Computed values

DFT-HSE06 predicts that BN (F-43m) has a calculated energy gap of 5.91 eV. As measured, it has a band gap of 6.4 eV (cubic).

DFT-PBEsol predicts that a neutral K vacancy in rock-salt KCl (Fm-3m) (32-atom cell) has a calculated largest energy gap near the Fermi level of 5.145 eV and a calculated E_gap (HOMO-LUMO) of 0.000 eV. Measurements on undoped KCl (Fm-3m) find a band gap of 8.5 eV.

DFT (LDA) gives a 2D form of α-GeS (2 monolayers) a CBM depth below vacuum of 3.62 eV. In experiments on GeS (Pnma), the electron affinity is 4.11 eV (photoemission ionisation energy minus band gap).

DFT-PBE predicts that NbSi6Ta2 (C222) has a D(E) averaged from about 0.2 eV below to about 0.2 eV above E_F of 0.346 states/eV per atom, a Hill-averaged shear modulus G_H of 141.3 GPa, a Young's modulus (Voigt–Reuss–Hill average) of 336.9 GPa, a ν_H of 0.192, a longitudinal acoustic velocity (polycrystalline average) of 6.878 km/s and a transverse acoustic velocity v_T in polycrystalline form of 4.248 km/s.